DFT (PBE) gives AsNb₄P₃ (C2, No. 5) (-2.4% uniaxial strain parallel to [010]) an energy relative to the unstrained cell of 6.157 meV/atom and a uniaxial stress, positive in tension of -4.953 GPa.
DFT-LDA gives FeSbTa (F4̄3m, No. 216) (using the VFeSb cell parameters) a largest spin moment on one atom of 0.000 μB.
DFT (PBEsol) gives Al₂O₆SrZr (R32, No. 155) (at p = 12 GPa) a change in volume of -5.510 %.
DFT (PBE) predicts that Ba2ZrTiO6 (P4mm) has a lattice constant a of 4.152 Å, a lattice constant c of 8.244 Å, a density of 5.957 g/cm³, a mean distance to the nearest neighbour of 2.196 Å, a shortest distance from Zr to its first shell of neighbours of 2.076 Å and a longest distance from Zr to its first shell of neighbours of 2.201 Å.
SevenNet-0 (machine-learned potential) gives PbSrRu2O6 (Imm2) a shear modulus (Hill average) of 35.38 GPa, a Young's modulus (Hill average) of 98.42 GPa, a Poisson's ratio (Hill average) of 0.391, a longitudinal speed of sound in a polycrystal of 5.028 km/s, a transverse speed of sound in a polycrystal of 2.129 km/s and an elastic Debye temperature of 307.9 K.
PBE+U gives Ca₃Mn₂O₉Ti (P3̄m1, No. 164) a largest spin moment on one atom of 2.940 μB.
PBE+D3(BJ) gives Ga₂SeTe (P6₃mc, No. 186) ((0001) biaxial strain, ε = -1.5%) a lattice constant a of 3.875 Å, a lattice constant c of 16.40 Å, a density of 5.390 g/cm³, a mean distance to the nearest neighbour of 2.502 Å, a shortest distance from Se to its first shell of neighbours of 2.511 Å and a longest distance from Se to its first shell of neighbours of 2.511 Å.
vdW-DF-C09 predicts that ZrRh (Pm-3m) has a formation energy of -0.78 eV per atom.
DFT (PBEsol) gives Hg₂S₂SeZn (P3m1, No. 156) (-3% uniaxial strain parallel to [11̄00]) (remark: doubtful: the gap is so narrow that the bands may be crossed or inverted) a computed band gap of 0.02 eV.
DFT (PBE) gives Ge₂S₅SiSr (Cm, No. 8) a hole mass (harmonic mean over directions) of 0.699 m_e.
In the lab, GaS (P63/mmc) shows a volume of 21.57 Å³/atom (diffraction). PBE+D3(BJ) gives gallium monosulfide (P6₃mc, No. 186) a volume of 21.5 Å³ per atom.
PBE+U predicts that Au₂F₇FeNi (Imma, No. 74) has a formation energy of -1.75 eV per atom.
SCAN predicts that magnesium zirconium trioxide (P4mm, No. 99) has a mean electron effective mass of 0.46 electron masses.
PBE0@PBE gives a two-dimensional crystal of cadmium difluoride an ionization potential of 10.78 eV.
DFT (PBEsol) predicts that Cu₂O₆TiW (R3̄, No. 148) has a formation energy of -1.82 eV per atom.
SevenNet-l3i5 (machine-learned potential) gives lanthanum scandium oxide (P3m1, No. 156) an elastic constant C11 of 162.5 GPa, an elastic constant C12 of 129.4 GPa, an elastic constant C13 of 56.46 GPa, an elastic constant C33 of 100.3 GPa and an elastic constant C44 of 48.12 GPa.
DFT (PBE) predicts that Ag₃Cu₃Sn₂ (Pmm2, No. 25) (shear strain of +0.75% between the [010] and [100] directions) has a mean distance to the nearest neighbour of 2.794 Å, a shortest distance from Cu to its first shell of neighbours of 2.716 Å and a longest distance from Cu to its first shell of neighbours of 3.221 Å.
GFN1-xTB (tight binding) predicts that Al₃As₂P (Imm2, No. 44) has a shear modulus (Hill average) of 31.83 GPa, a Young's modulus (Hill average) of 82.66 GPa, a Poisson's ratio (Hill average) of 0.298, a Vickers hardness (empirical estimate) of 4.807 GPa, a longitudinal speed of sound in a polycrystal of 5.733 km/s and a transverse speed of sound in a polycrystal of 3.074 km/s.
Experiment gives TiS3 (P21/m) a hole mass of 0.37 m_e (along a, nano-ARPES). GFN1-xTB (tight binding) predicts that titanium trisulphide (P2₁/m, No. 11) (remark: doubtful) has a hole mass (harmonic mean over directions) of 1.369 m_e.
MACE-MPA-0 (machine-learned potential) gives AlAs₂Ga₃N₂ (Cmm2, No. 35) (under biaxial strain of +1% in the (001) plane, other dimensions fixed) (remark: doubtful: it relaxed to a cell whose proportions differ from the given one's by over 8%) an energy relative to the unstrained cell of 1.507 meV/atom and a mean in-plane stress, positive in tension of 1.432 GPa.
WC gives calcite-type GaBO3 (R-3c) a computed smallest direct gap of 4.133 eV.
Experiment gives unstrained Cs3Bi (β, Fm-3m) a band gap of 0.55 eV. hybrid DFT (HSE06) predicts that tricesium bismuthide (Fm3̄m, No. 225) (using the Rb₃Bi cell parameters) has a computed band gap of 1.34 eV.
DFT (r2SCAN) gives Cd₂HgS₄Zn (P3m1, No. 156) a computed band gap of 1.06 eV.
DFT-LDA gives InLiOTe (Pmm2, No. 25) a volume of 20.1 Å³ per atom.
PET-MAD-S 1.6 (machine-learned potential) predicts that GaN₃Sc₂ (Immm, No. 71) (using the Sc₂InN₃ cell parameters) has a bulk modulus of 143 GPa.
PBE+D3(BJ) gives Mo₄S₃Se₄Te (Cm, No. 8) (+3% uniaxial strain parallel to [100]) a lattice constant a of 26.88 Å, a lattice constant b of 3.252 Å, a lattice constant c of 5.616 Å, a density of 6.416 g/cm³, a mean distance to the nearest neighbour of 2.490 Å and a shortest distance from Se to its first shell of neighbours of 2.520 Å.
DFT (PBE) predicts that tantalum(III) nitride (P6̄m2, No. 187) (using the WN cell parameters) (remark: without LO-TO splitting) has a highest zone-center phonon frequency of 576 cm⁻¹.
SevenNet-0 (machine-learned potential) gives AlGaIn₂S₆ (P6̄m2, No. 187) (remark: without LO-TO splitting) a highest zone-center phonon frequency of 384 cm⁻¹.
DFT (PBEsol) gives Fe₂Pd (I4/mmm, No. 139) a net magnetic moment of 1.91 μB per atom.
DFT (r2SCAN) gives Co₇Ge₆Ti₄ (Im3̄m, No. 229) (at p = 6 GPa) a density of states within about 0.4 eV of the Fermi level of 0.512 states/eV per atom.
DFT (r2SCAN) gives Al₂CoIr (P4/mmm, No. 123) (+2.4% uniaxial strain parallel to [100]) a density of states within about 0.2 eV of the Fermi level of 0.197 states/eV per atom, a mean Fermi velocity of 6.887 10⁵ m/s, a spin polarisation near the Fermi level of 35.52 % and a largest spin moment on one atom of 0.632 μB.
DFT (r2SCAN) gives copper aluminum dioxide (P4/mmm, No. 123) (remark: doubtful: it includes the strain energy of another functional's geometry) a formation energy of -1.46 eV per atom.